1. Ti5Ni3 [P4/mmm, #123]: MACE-MPA-0 (machine-learned potential) E_form -0.30 eV per atom
2. B20 ruthenium monosilicide, -3% uniaxial strain along [001]: rVV10 lowest ω_opt(Γ) (< 0 if imaginary) 151.7 cm⁻¹
3. LiFeF4 [I-4, #82]: DFT-r2SCAN (remark: doubtful) hole effective mass (harmonic mean over directions) 4.838 m_0
4. K3Ta2BiO9 [P-3m1, #164]: DFT-r2SCAN (remark: doubtful) hole effective mass (harmonic mean over directions) 1.419 m_0
5. Pb3Si5Ge8 [R3m, #160]: r2SCAN+rVV10 DOS near EF (about ±0.4 eV) 0.131 states/eV per atom
6. YCd2NbO6 [R3, #146]: DFT (LDA) V/N 12.7 Å³/atom
7. MgYAu2Hg2 [P-3m1, #164]: DFT-PBEsol V/N 20.7 Å³/atom
8. Mg2Cd2ZnS5 [Imm2]: DFT-r2SCAN calculated Eg^dir 2.518 eV
9. PtPdAgIn [Pmmm, #47]: DFT-PBEsol (remark: without LO-TO splitting) highest-frequency Γ mode without LO–TO splitting 193 cm⁻¹
10. Sr2CrNbO6 [C2/m, #12], +3% uniaxial strain along [010]: BEEF-vdW (remark: not the ground state) highest spin magnetic moment among all atomic sites 2.683 Bohr magnetons
11. ScNbRuFe [F-43m, #216]: DFT-r2SCAN volumetric mass density 8.068 g/cm3, mean nearest-neighbour distance 2.701 Å, lattice parameter along the a axis 6.237 Å, mean Nb-site bond distance (CN = 8) 2.701 Å
12. Al2SeSTe [Cc]: DFT-PBEsol (remark: doubtful) hole effective mass (harmonic mean over directions) 1.748 m_0
13. Nb5Hf [C2/m, #12], on the lattice of Nb5V: DFT-PBEsol DOS near EF (about ±0.2 eV) 1.450 states/eV per atom
14. MoRu4Co [R3]: DFT-r2SCAN lattice parameter along the a axis 4.660 Å, c lattice constant 12.74 Å, volumetric mass density 11.63 g/cm3, mean nearest-neighbour distance 2.601 Å, shortest Co nearest-neighbour distance 2.595 Å, distance from Co to its farthest first-shell neighbor 2.692 Å
15. Ga2PAs [P3m1]: DFT-HSE06 calculated bandgap energy 1.70 eV [expt.: Ga2PAs (alloy, F-43m): band gap 2.0 eV (300 K)]
16. VGaF6 [R-3, #148]: MS2 calculated bandgap energy 1.46 eV
17. AlBN2 [R3m, #160], at 6 GPa: TM calculated bandgap energy 3.11 eV
18. Ta4WV [P4/mmm, #123]: PET-MAD-S 1.6 (machine-learned potential) elastic stiffness constant C44 57.88 GPa, VRH Poisson's ratio 0.349, longitudinal sound speed in the polycrystalline material 3.825 km/s, transverse sound velocity vt of the polycrystalline aggregate 1.844 km/s, θD from the mean sound velocity 240.0 K
19. MoPd6Al [P4/mmm, #123]: DFT-PBEsol magnetic moment 0.08 Bohr magnetons per atom
20. HgZn5S5Se [P3m1]: DFT-r2SCAN hole effective mass (harmonic mean over directions) 0.470 m_0
21. YRh2GeAs [I4mm, #107]: DFT-HSE06 V/N 17.1 Å³/atom
22. Pb4Zn2SnTe7 [R3m, #160], on the lattice of Pb4Cd2SnTe7: DFT-PBEsol DOS near EF (about ±0.4 eV) 0.145 states/eV per atom
23. V2SiMoC4 [P3m1, #156]: LAK calculated bandgap energy 0.00 eV
24. In3Al3Sb2As4 [P3m1], -3% biaxial strain in the (11-20) plane, other dimensions held: DFT-r2SCAN strain energy Es 23.91 meV per atom, average in-plane stress (σxx + σyy)/2 (tensile > 0) -4.882 GPa
25. manganese metasilicate [R-3, #148]: rigid-ion Morse (force field) V/N 9.8 Å³/atom [expt.: MnSiO3 (P-1): volume 11.60 Å³/atom (diffraction)]
26. TaRhAuMn [I-4m2, #119]: DFT-PBEsol V/N 14.8 Å³/atom
27. TaZrC [P3m1, #156], on the lattice of HfZrC: DFT-HSE06 lowest ω_opt(Γ) (< 0 if imaginary) 127.0 cm⁻¹
28. methane [C2/c, #15], at 8 GPa: rVV10 V/N 5.7 Å³/atom
29. AuTaO3 [R-3c, #167]: DFT-r2SCAN hole effective mass (harmonic mean over directions) 1.260 m_0
30. NaLi2S9 [Imm2, #44]: DFT-r2SCAN volumetric mass density 2.144 g/cm3, mean nearest-neighbour distance 2.184 Å, lattice parameter along the a axis 6.706 Å, cell parameter along the b axis 10.41 Å, c lattice constant 7.222 Å, mean first-shell distance at the S site 1.993 Å
31. RuRhAl2 [Fm-3m, #225]: optB88-vdW calculated bandgap energy 0.00 eV
32. NaLiSrSiO4 [I-4, #82], -3% biaxial strain in the (001) plane, other dimensions held: DFT-PBEsol strain energy Es 16.47 meV per atom, average in-plane stress (σxx + σyy)/2 (tensile > 0) -8.066 GPa